Calculated properties

| formula | symmetry | system | method | remark | result | observed |
|---|---|---|---|---|---|---|
| TiN | Fm-3m | on the lattice of ZrN | PET-OMAD-S (machine-learned potential) | - | bulk modulus 104 GPa | unstrained TiN (rock-salt, Fm-3m): bulk modulus = 318 GPa |
| tetragonal B$_{2}$LiNaO$_{4}$ | I$\bar{4}$, #82 | I$\bar{4}$ configuration, 100% heteroatomic pairs | DFT-PBE | - | lattice constant a 4.479 Å; lattice constant c 6.483 Å; density 2.950 g/cm³; mean distance to the nearest neighbour 1.662 Å | - |
| tetragonal CuSe | P4/nmm, #129 | - | rev-vdW-DF2 | - | energy of formation -0.08 eV per atom | CuSe (P63/mmc): formation enthalpy = -39.6 kJ/mol, or -0.205 eV per atom (at 298 K, by calorimetry) |
| LiNbO2 | P63/mmc | +1% biaxial strain in the (11-20) plane, other dimensions held | DFT-PBEsol | without LO-TO splitting | top optical phonon 694 cm⁻¹ | - |
| monoclinic Al$_{2}$InN$_{6}$Sc$_{3}$ | C2, #5 | - | PET-OMat-S (machine-learned potential) | - | shear modulus (Hill average) 127.2 GPa; Young's modulus (Hill average) 315.1 GPa; Poisson's ratio (Hill average) 0.239; longitudinal speed of sound in a polycrystal 8.627 km/s; transverse speed of sound in a polycrystal 5.055 km/s; elastic Debye temperature 755.4 K | - |
| hexagonal AlBN$_{2}$ | P$\bar{6}$m2, #187 | at 2 GPa | rVV10 | doubtful | hole mass (harmonic mean over directions) 1.896 m_e | - |
| ScGaAl2N4 | P3m1 | P3m1 order with 20% unlike pairs | DFT-PBEsol | - | lattice constant a 3.218 Å; lattice constant c 10.33 Å; density 4.025 g/cm³; mean distance to the nearest neighbour 1.929 Å | - |
| tetragonal CsF$_{4}$KMn | I4mm, #107 | - | hybrid DFT (HSE06) | - | largest spin moment on one atom 4.633 μB | - |
| AlGa2N3 | Cc | - | hybrid DFT (HSE06) | - | computed band gap 3.83 eV | AlGa2N3 (alloy, P63mc): band gap = 4.09 eV (film, photoluminescence peak) |
| cubic Ag$_{4}$Br$_{3}$Cl | Pm$\bar{3}$m, #221 | - | DFT (r2SCAN) | - | mean electron mass 0.23 electron masses | - |
| monoclinic Cu$_{2}$Ir$_{2}$MoW$_{3}$ | Pm, #6 | (010) in-plane biaxial strain of +3% | DFT (r2SCAN) | - | longest distance from Cu to its first shell of neighbours 2.941 Å; strain normal to the (010) plane -2.140 % | - |
| Ba2SbNbS6 | P-3m1 | on the lattice of Ba2SbNbSe6 | PW91 | - | computed band gap 0.39 eV | - |
| trigonal AuSeTeY | P3m1, #156 | at 2 GPa | PET-OMat-S (machine-learned potential) | - | volume 29.4 Å³ per atom | - |
| trigonal Ga$_{4}$SSe$_{2}$Te | P3m1, #156 | - | PBE+D3(BJ) | without LO-TO splitting | top optical phonon 309 cm⁻¹ | - |
| CaF2 | Fm-3m | -1.5% uniaxial strain along [110] | PBE+D3(BJ) | - | computed band gap 7.27 eV | unstrained CaF2 (Fm-3m): band gap = 11.8 eV |
| 4H-MnO$_{3}$Sr | - | under biaxial strain of -4.5% in the (0001) plane, other dimensions fixed | DFT-PBE | not the ground state | largest spin moment on one atom 2.618 μB; mean in-plane stress, positive in tension -17.00 GPa | unstrained MnO3Sr (cubic, Pm-3m): ordered moment = 2.6 μB (for Mn, 77 K) |
| monoclinic LiNaNbO$_{6}$Ta | C2, #5 | (100) in-plane biaxial strain of -1% | DFT-PBE | doubtful | mean electron mass 3.17 electron masses | - |
| monoclinic GeMg$_{3}$O$_{4}$ | Cm, #8 | (010) in-plane biaxial strain of -3% | rev-vdW-DF2 | - | energy relative to the unstrained cell 13.10 meV/atom; mean in-plane stress, positive in tension -6.759 GPa | - |
| orthorhombic HfW | Cmmm, #65 | - | DFT (LDA) | - | volume 17.3 Å³ per atom | - |
| HfZr2TiSe8 | Pmm2 | - | AM05 | - | net moment 0.04 μB per atom | - |
| trigonal CGeSi$_{14}$ | P3m1, #156 | -0.8% [11$\bar{2}$0] uniaxial strain | DFT-PBEsol | doubtful | density of states within about 0.4 eV of the Fermi level 0.077 states/eV per atom | - |
| CdI2-type I$_{2}$Mg | - | - | revPBE+D3(BJ) | - | computed band gap 3.62 eV | - |
| rhombohedral AlCr$_{2}$CuS$_{6}$ | R3, #146 | - | DFT-PBEsol | - | computed band gap 0.00 eV | - |
| rhombohedral GeSSeSn | R3m, #160 | at 2 GPa | DFT-PBEsol | - | change in volume -3.629 % | - |
| rhombohedral NiO | R$\bar{3}$m, #166 | - | DFT-PBE | - | volume 9.2 Å³ per atom | NiO (Fm-3m): volume = 9.11 Å³/atom (diffraction) |
| vysotskite (PdS) | P42/m | at 6 GPa | DFT-PBE | doubtful: the gap is so narrow that the bands may be crossed or inverted | computed band gap 0.02 eV | PdS (P42/m): band gap = 1.6 eV (approximate, n-type) |
| monoclinic FeNi | C2/m, #12 | -3% [010] uniaxial strain | DFT-PBE | - | volume 11.2 Å³ per atom | unstrained FeNi (P4/mmm): volume = 11.49 Å³/atom (diffraction) |
| trigonal N$_{3}$Sc$_{2}$Y | P$\bar{3}$m1, #164 | (0001) in-plane biaxial strain of +0.5% | DFT-PBEsol | - | density of states within about 0.2 eV of the Fermi level 0.028 states/eV per atom; energy relative to the unstrained cell 0.748 meV/atom; mean in-plane stress, positive in tension 2.150 GPa | - |
| monoclinic Ge$_{2}$N$_{8}$Si$_{3}$Zr | C2, #5 | - | DFT (r2SCAN) | doubtful | hole mass (harmonic mean over directions) 2.029 m_e | - |
| PbSi4CGe4 | Imm2 | +1% biaxial strain in the (001) plane | DFT (LDA) | doubtful | density of states within about 0.2 eV of the Fermi level 0.143 states/eV per atom | - |
| ordered PbS₀.₂₅Se₀.₂₅Te₀.₅ | C2/m, No. 12 | -0.75% [100] uniaxial strain | DFT (LDA) | - | longest distance from S to its first shell of neighbours 2.961 Å; mean transverse strain 0.264 % | - |
| rhombohedral Al$_{3}$GaS$_{6}$ | R3, #146 | +1.5% [0001] uniaxial strain | DFT-PBE | - | lowest optical phonon at the zone centre (negative if imaginary) 104.4 cm⁻¹; mean electronic relative permittivity 8.055; long-wavelength refractive index (mean over directions) 2.838 | - |